Formula	Space group	System	Method	Remark	Result	measured
orthorhombic AuTe2Cl	Cmcm, No. 63	uniaxial strain ∥ [100]: +1%	DFT (PBE)	-	energy relative to the unstrained cell 0.701 meV/atom; uniaxial stress, positive in tension 0.785 GPa	-
tetragonal PbTiSr2O6	I4/m, No. 87	-	DFT (PBEsol)	doubtful	hole mass (harmonic mean over directions) 2.513 m_e	-
YScInN3	P3m1	-0.8% biaxial strain in the (10-10) plane	PBE0	-	calculated smallest direct gap 3.888 eV	-
SiO2	P3121	+1.2% biaxial strain in the (0001) plane	DFT-LDA	without LO-TO splitting	highest zone-center phonon 1148 cm-1	unstrained SiO2 (P3221): highest zone-centre phonon 1157 cm⁻¹ (1.5 K, infrared reflectivity fit)
SnGeO2	-	two-dimensional crystal, +1.2% uniaxial strain along the shortest lattice vector	DFT (PBE)	-	electron affinity 2.5 eV	-
cubic potassium hexafluorosilicate	-	(001) plane strained biaxially by +2%	r2SCAN meta-GGA	-	lowest optical phonon at the zone centre (negative if imaginary) 53.06 cm⁻¹; mean electronic relative permittivity 1.846; long-wavelength refractive index (mean over directions) 1.359; birefringence (extraordinary less ordinary index) -0.002	unstrained K2SiF6 (I1_1 type, Fm-3m): refractive index 1.3391 (at 589 nm)
rhombohedral HfBaN2	R3m, No. 160	(0001) plane strained biaxially by +1.2%	DFT (PBEsol)	-	static dielectric constant 13	-
monoclinic PtZrS4	C2/m, No. 12	-	HSE06@PBE	-	calculated band gap 1.6 eV	-
SnZrS4	-	two-dimensional crystal	DFT (PBEsol)	-	electron affinity 6.3 eV	-
tetragonal Sn2PbBaO6	P4/mmm, No. 123	under 15 GPa	PET-OMat-S (machine-learned potential)	-	volume 13 Å³/atom	-
trigonal BiAu	P3m1, No. 156	-	DFT-LDA	-	density of states within about 0.4 eV of the Fermi level 0.473 states/eV per atom	-
trigonal Sn2ZnNi	P-3m1, No. 164	-	MS2	-	density of states within about 0.2 eV of the Fermi level 0.373 states/eV per atom; mean Fermi velocity 9.144 10⁵ m/s	-
rhombohedral dysprosium orthogallate	R3c, No. 161	-	MACE-MPA-0 (machine-learned potential)	-	shear modulus (Hill average) 62.95 GPa; Young's modulus (Hill average) 162.3 GPa; elastic constant C11 281.3 GPa; elastic constant C12 141.4 GPa; elastic constant C13 74.19 GPa; elastic constant C33 132.4 GPa	-
orthorhombic GeSiCSn	Pmm2, No. 25	-	DFT (PBEsol)	-	lattice constant a 3.239 Å; lattice constant b 3.966 Å; lattice constant c 5.554 Å; density 5.386 g/cm³; mean distance to the nearest neighbour 2.114 Å	-
tetragonal In2PAs	P-4m2, No. 115	-	DFT (PBEsol)	doubtful: the gap is so narrow that the bands may be crossed or inverted	calculated smallest direct gap 0.076 eV	-
LuAl3O6	R3	-	HSEsol	-	calculated band gap 6.6 eV	-